* NbIrZn (P-62m): r2SCAN lattice constant a 7.397 angstrom, unit-cell parameter c 2.893 angstrom, density 12.74 g/cm^3, average nearest-neighbor distance ⟨d$_{NN}$⟩ 2.651 angstrom
* InAg$_2$Au$_3$ (#187): PBEsol lattice constant a 2.962 angstrom, unit-cell parameter c 13.99 angstrom, density 14.39 g/cm^3, average nearest-neighbor distance ⟨d$_{NN}$⟩ 2.872 angstrom
* NbZrGe$_2$Sb$_2$ (#99): r2SCAN lattice constant a 3.773 angstrom, unit-cell parameter c 8.482 angstrom, density 7.878 g/cm^3, average nearest-neighbor distance ⟨d$_{NN}$⟩ 2.805 angstrom, d$_{min}$(Ge–first shell) 2.668 angstrom, longest Ge bond length in the first coordination shell 2.868 angstrom
* tungsten oxytetrachloride (#79): r2SCAN+rVV10 lattice constant a 8.429 angstrom, unit-cell parameter c 3.900 angstrom, density 4.094 g/cm^3, average nearest-neighbor distance ⟨d$_{NN}$⟩ 2.105 angstrom [expt.: a = 8.48, c = 3.995 Å (crystal structure determination), density 3.95 g/cm³ (tetragonal)]
* MgCdHg2S4 (I-42m): HSE06 lattice constant a 5.862 angstrom, unit-cell parameter c 11.62 angstrom, density 5.539 g/cm^3, average nearest-neighbor distance ⟨d$_{NN}$⟩ 2.494 angstrom
* wurtzite magnesium telluride (#186): r2SCAN lattice constant a 4.573 angstrom, unit-cell parameter c 7.451 angstrom, density 3.738 g/cm^3, average nearest-neighbor distance ⟨d$_{NN}$⟩ 2.797 angstrom, mean bond length at the Te site for 4-fold coordination 2.798 angstrom [expt.: a = 4.54, c = 7.39 Å (wurtzite, 298 K), density 3.86 g/cm³ (wurtzite, calculated density)]
* Rh3In2S2 (R-3m): r2SCAN lattice constant a 5.634 angstrom, unit-cell parameter c 13.61 angstrom, density 8.023 g/cm^3, average nearest-neighbor distance ⟨d$_{NN}$⟩ 2.435 angstrom [expt.: a = 5.588 Å (293 K, X-ray diffraction)]
* Al$_4$PAs$_3$ (#160), at 6 GPa: r2SCAN lattice constant a 3.891 angstrom, unit-cell parameter c 38.13 angstrom, density 3.623 g/cm^3, average nearest-neighbor distance ⟨d$_{NN}$⟩ 2.371 angstrom, d$_{min}$(P–first shell) 2.325 angstrom, longest P bond length in the first coordination shell 2.358 angstrom
* Pd2Ni (I4/mmm), +3% uniaxial strain along [001]: r2SCAN lattice constant a 2.711 angstrom, unit-cell parameter c 11.19 angstrom, density 10.96 g/cm^3, average nearest-neighbor distance ⟨d$_{NN}$⟩ 2.597 angstrom, d$_{min}$(Pd–first shell) 2.597 angstrom, longest Pd bond length in the first coordination shell 2.837 angstrom
* BeO (P42/mnm), +1% biaxial strain in the (110) plane: r2SCAN lattice constant a 4.623 angstrom, unit-cell parameter c 2.712 angstrom, density 2.865 g/cm^3, average nearest-neighbor distance ⟨d$_{NN}$⟩ 1.625 angstrom, d$_{min}$(O–first shell) 1.621 angstrom, longest O bond length in the first coordination shell 1.681 angstrom [expt.: unstrained BeO (β, P42/mnm): a = 4.75, c = 2.74 Å (high-temperature phase, prepared at 2100 C, X-ray diffraction); unstrained BeO (β, tetragonal, P42/mnm): density 2.69 g/cm³ (theoretical density, high-temperature phase)]
* Ba$_3$OS$_2$ (#164), +0.8% uniaxial strain along [1-100]: HSE06 lattice constant a 4.323 angstrom, unit-cell parameter c 10.65 angstrom, density 4.770 g/cm^3, average nearest-neighbor distance ⟨d$_{NN}$⟩ 3.008 angstrom, d$_{min}$(S–first shell) 3.143 angstrom, longest S bond length in the first coordination shell 3.150 angstrom
* AlTa$_3$C$_2$ MAX phase, +1% uniaxial strain along [1-100]: r2SCAN lattice constant a 3.109 angstrom, unit-cell parameter c 19.15 angstrom, density 12.38 g/cm^3, average nearest-neighbor distance ⟨d$_{NN}$⟩ 2.302 angstrom, d$_{min}$(C–first shell) 2.187 angstrom, longest C bond length in the first coordination shell 2.221 angstrom [expt.: unstrained AlTa3C2 (P63/mmc): a = 3.09, c = 19.16 Å, density 12.2 g/cm³ (theoretical density from lattice parameters)]
* Zn$_4$CdSe$_4$Te (#160): r2SCAN lattice constant a 4.113 angstrom, unit-cell parameter c 51.13 angstrom, density 5.436 g/cm^3, average nearest-neighbor distance ⟨d$_{NN}$⟩ 2.496 angstrom, d$_{min}$(Te–first shell) 2.629 angstrom, longest Te bond length in the first coordination shell 2.738 angstrom
* W2Nb (Cmcm), -1.2% biaxial strain in the (100) plane: r2SCAN lattice constant a 3.231 angstrom, unit cell dimension b 13.48 angstrom, unit-cell parameter c 4.480 angstrom, density 15.68 g/cm^3, average nearest-neighbor distance ⟨d$_{NN}$⟩ 2.727 angstrom, d$_{min}$(Nb–first shell) 2.762 angstrom
* SrTe (P63/mmc): r2SCAN lattice constant a 4.665 angstrom, unit-cell parameter c 8.114 angstrom, density 4.673 g/cm^3, average nearest-neighbor distance ⟨d$_{NN}$⟩ 3.372 angstrom, d$_{min}$(Te–first shell) 3.372 angstrom, longest Te bond length in the first coordination shell 3.372 angstrom [expt.: SrTe (rock-salt, Fm-3m): density 4.83 g/cm³]
* AgTlSnF6 (P312): r2SCAN lattice constant a 6.058 angstrom, unit-cell parameter c 5.434 angstrom, density 5.240 g/cm^3, average nearest-neighbor distance ⟨d$_{NN}$⟩ 2.123 angstrom, mean F NN distance 1.980 angstrom